{"compound": "ordered Mg0.8Zn0.2S0.4Se0.6", "space_group": "Imm2, #44", "method": "r2SCAN meta-GGA", "atomic volume [Å3/atom]": 24.1}
{"compound": "Ba4PIBr4", "space_group": "Cm, #8", "method": "DFT-LDA", "m_e* [m_0]": 0.45}
{"compound": "EuIrGe2", "space_group": "R-3m, #166", "method": "HSE06 hybrid DFT", "bulk modulus K [GPa]": 87}
{"compound": "HfFeGa5", "space_group": "P4/mmm, #123", "system": "-3.6% uniaxial strain along [100], other dimensions held", "method": "MS-B86bl", "DOS within ~0.2 eV of E_F [states/eV per atom]": 0.341, "energy difference ΔE with respect to the unstrained lattice [meV atom⁻¹]": 13.49, "longitudinal stress in uniaxial tension (+) or compression (−) [GPa]": -8.964}
{"compound": "ZnSnS2", "space_group": "C2/m", "method": "r2SCAN meta-GGA", "lowest optical phonon frequency at Γ (imaginary shown as negative) [1/cm]": -143.6}
{"compound": "Ra2LaSbO6", "space_group": "R-3, #148", "system": "-0.75% uniaxial strain along [11-20]", "method": "r2SCAN meta-GGA", "lowest optical phonon frequency at Γ (imaginary shown as negative) [1/cm]": 29.01, "average high-frequency dielectric constant": 4.064, "mean long-wavelength refractive index": 2.016}
{"compound": "lead zirconate", "space_group": "P2_1/m, #11", "system": "at 12 GPa", "method": "DFT (PBEsol)", "atomic volume [Å3/atom]": 12.5, "experiment": "PbZrO3 (Pbam) at ambient pressure: volume = 14.25 Å³/atom (300 K, diffraction)"}
{"compound": "MnFeCo2Ni8", "space_group": "Fmm2, #42", "method": "MEAM (force field)", "atomic volume [Å3/atom]": 11.2}
{"compound": "AlWCN", "space_group": "P3m1, #156", "method": "DFT (PBEsol)", "single-crystal elastic constant C13 [GPa]": 130.0, "single-crystal elastic constant C33 [GPa]": 441.6, "single-crystal elastic constant C44 [GPa]": 32.20, "free-carrier plasma energy averaged over all directions [eV]": 3.055, "bare in-plane plasma frequency ω_p,ab [eV]": 3.054, "intraband plasma frequency ω_p (E ∥ c) [eV]": 3.057}
{"compound": "Ga2AlTe3", "space_group": "C2/m, #12", "method": "r²SCAN+D3(BJ)+SOC", "calculated band gap [eV]": 1.52}
{"compound": "Pd2P4SO11", "space_group": "P2, #3", "method": "DFT (PBEsol)", "remark": "doubtful", "m_e* [m_0]": 4.25}
{"compound": "Mg3Au4Sn", "space_group": "Im-3m, #229", "method": "PET-OMat-S (machine-learned potential)", "bulk modulus K [GPa]": 79}
{"compound": "ordered Ga0.4Al0.2In0.4N", "space_group": "R3m, #160", "method": "PET-OMat-S (machine-learned potential)", "remark": "without LO-TO splitting", "highest phonon wavenumber at q = 0 (without LO–TO splitting) [1/cm]": 753}
{"compound": "CrFe2Ir9", "space_group": "P-3m1, #164", "method": "r2SCAN meta-GGA", "formation energy per atom [eV atom⁻¹]": -0.12}
{"compound": "Y2ScCuAg2O6", "space_group": "C2", "method": "DFT (PBEsol)", "bulk modulus K [GPa]": 126}
{"compound": "ordered Hg0.8Mg0.2S", "space_group": "R-3m, #166", "method": "DFT-LDA", "remark": "doubtful", "DOS within ~0.2 eV of E_F [states/eV per atom]": 0.409}